Calculated properties

1. Ba3Sr2Ge3 (I-42m): DFT (r2SCAN) majority-minus-minority spin polarisation of the current 0.0 %, minimum plasma frequency over all directions 0.55 eV, free-carrier plasma frequency along the direction where it is highest 2.12 eV, bulk resistivity times mean free path, ρ_0λ 61.8 10⁻¹⁶ Ω m², minimum ρλ over the transport axes 43.1 10⁻¹⁶ Ω m², resistivity scaling figure of merit ρ_0 × λ (worst axis) 464.8 10⁻¹⁶ Ω m²
2. TlI3 (R-3m): hybrid DFT (HSE06) theoretical minimum direct band gap 1.91 eV
3. ordered Zr₀.₅Ti₀.₅S₃ (Pm, monoclinic): r²SCAN+rVV10 ΔH_f -1.28 eV/atom
4. Li2TiN2 (P-3m1): optB86b-vdW magnetic moment 0.00 μB per atom
5. Tl2PbMo2O8 (R-3m): DFT (r2SCAN) atomic volume 17.6 Å^3/atom
6. NiAs-type CuSn (P63/mmc): DFT (r2SCAN) intrinsic resistivity at 300 K 5.9 micro-ohm cm
7. rubidium hafnium chloride Rb₂HfCl₆ (P3̄m1, trigonal): r²SCAN+rVV10 atomic volume 27.6 Å^3/atom
8. ZrSCl₆ (P1̄, triclinic): r²SCAN+rVV10 magnetic moment 0.00 μB per atom
9. cesium calcium hydride Cs₂CaH₄ (I4/mmm, tetragonal): DD-r²SCANH with spin-orbit coupling theoretical energy band gap 5.51 eV
10. lithium silver fluoride LiAgF₄ (I4/mcm, tetragonal): r²SCAN, of the electrons alone n 1.767, double refraction 0.156
11. HfSrSeS₂ (Pnma, orthorhombic): r²SCAN+rVV10 average effective mass of the heavier carrier 0.51 m_e
12. ZrCuSiAs (P4/nmm): phonons alone in r²SCAN, at 300 K electron MFP at 300 K from r²SCAN 18.5 nm
13. Ti2GeN4 (Fd-3m): DFT (r2SCAN) theoretical energy band gap 0.00 eV
14. hafnium niobium gallium carbide HfNb₃GaC₃ (R3m, rhombohedral): DFT (r2SCAN) magnetic moment 0.00 μB per atom
15. LuMn2Si2 (I4/mmm): DFT (r2SCAN) magnetic moment 0.00 μB per atom
16. Rb2GaBiH2 (Imm2): r²SCAN+rVV10 ΔH_f -0.39 eV/atom
17. PtKSbO₄ (Pnma, orthorhombic): DFT (r2SCAN) calculated density 5.97 g/cm3, decomposition energy (negative if stable) 75 meV atom⁻¹, crystal binding energy relative to isolated atoms 4.26 eV/atom
18. lead scandium fluoride Pb₂ScF₇ (Immm, orthorhombic): hybrid DFT (HSE06) theoretical energy band gap 5.20 eV
19. lithium iron oxide Li₃FeO₄ (Cmmm, orthorhombic): a learned potential, at 300 K with vibrations, on a structure that the potential relaxed and DFT didn't finite-temperature volume V at 300 K (MLIP, vibrations included) 8.19 Å^3/atom
20. lithium bismuth magnesium oxide LiBiMgO₄ (Imma, orthorhombic): DFT (r2SCAN) atomic volume 12.2 Å^3/atom
21. sodium beryllium fluoride NaBeF₃ (C2/c, monoclinic): r²SCAN+rVV10 lowest optical phonon frequency ω_opt(Γ) 71 cm-1, highest Γ-point phonon frequency including LO–TO splitting 1062 cm-1
22. mercury cadmium bromide HgCd₂Br₆ (P3̄1m, trigonal): hybrid DFT (HSE06) theoretical minimum direct band gap 3.40 eV
23. cesium sulfide Cs₂S (P3̄m1, trigonal): r²SCAN+rVV10 (remark: without LO-TO splitting) maximum zone-center phonon frequency (no LO-TO splitting) 145 cm-1
24. tin phosphide SnP (I4mm, tetragonal), (110) surface: DFT (r2SCAN) work function Φ 4.29 eV
25. CoAs₂O₆ (P3̄1m, trigonal): r²SCAN+U calculated density 5.66 g/cm3, decomposition energy (negative if stable) -62 meV atom⁻¹
26. SrNi2GeSi (I4mm): phonons alone in PBEsol, at 300 K electron mean free path at 300 K 4.4 nm
27. TiPN₃ (C2/m, monoclinic), temperature: 300, grain: 20: Boltzmann equation in PET-MAD, on a structure that the potential relaxed and DFT didn't direction-averaged κ_L for 20 nm grains at 300 K from the phonon BTE with an MLIP 7.52 W/(m K)
28. Tl5BiO4 (C2/m): optB86b-vdW ΔH_f -0.74 eV/atom
29. SrAsH (R3m, rhombohedral): hybrid DFT (HSE06) theoretical minimum direct band gap 2.43 eV
30. intermetallic MgIrCuSn (F4̄3m, cubic): r²SCAN+rVV10 solar absorptivity of a planar surface 36 %, Q_LSP (−ε′/ε″) at 800 nm 2.02
31. Ag3CuS2 (Pmmn): hybrid DFT (HSE06) theoretical energy band gap 1.11 eV; vs observed: Ag3CuS2 (room-temperature tetragonal, I41/amd): band gap = 1.05 eV (powder, 300 K, diffuse reflectance)
32. rubidium copper tantalum sulfide RbCu₂TaS₄ (Pma2, orthorhombic): DFT (r2SCAN) ΔH_f -1.01 eV/atom